Computed values

Crystal & Case & observed & Theory & Computed largest energy gap near the Fermi level [eV] & Computed HOMO-LUMO gap [eV] \\
\hline
chalcopyrite magnesium silicon arsenide & Au_Si, 1 in every 8 substituted & undoped MgSiAs2 (I-42d): band gap 1.83 eV & DFT (PBEsol) & 0.782 & 0.000 \\